GGA-PBEsol run on cubic potassium aluminate finished: atomic volume = 16.1 A^3/atom [measured: KAlO2 (Pbca): volume = 14.35 Å³/atom (300 K, diffraction)]